Calculated properties

1. GaMnMg2N4 (#31), neutral N vacancy defect (v(N)) (site 3 of 3), simulation box of 32 atoms: B3LYP calculated largest eigenvalue gap in the neighborhood of the Fermi level 1.706 eV, calculated E_LUMO − E_HOMO 1.706 eV, total magnetization of the cell 9 μ_B, largest atomic spin magnetic moment 2.408 μ_B
2. PbSnO3 (I4/mcm): DD-r2SCANH calculated VBM–CBM gap 3.49 eV; vs lab value: PbSnO3 (Fd-3m): band gap = 2.8 eV (powder, UV-vis diffuse reflectance)
3. Li2BrI (I-42d), (110) surface, 4.3 Å film: hybrid DFT (HSE06) calculated minimum vertical band gap 5.917 eV
4. In5Y4La (#123), Sc at the Y position (Sc(Y)) (site 1 of 2), 1 out of 16: DFT (r2SCAN) DOS within ~0.4 eV of E_F 0.563 states/eV per atom
5. Ga3Zn4PdLa2 (#115), neutral Ga on the La site (Ga(La)), 30-atom supercell, elemental reference states: DFT (r2SCAN) E_form 3.73 eV
6. AlZnAg2Sc4 (#166), neutral Al vacancy defect (v(Al)), 32-atom supercell, elemental reference states: DFT (PBEsol) E_form 1.88 eV
7. Ga4N2PAs (#8): DFT (PBEsol) DOS within ~0.2 eV of E_F 0.111 states/eV per atom
8. GaIn5TeSe5 (#156): DD-r2SCANH calculated largest eigenvalue gap in the neighborhood of the Fermi level 1.127 eV, calculated E_LUMO − E_HOMO 1.127 eV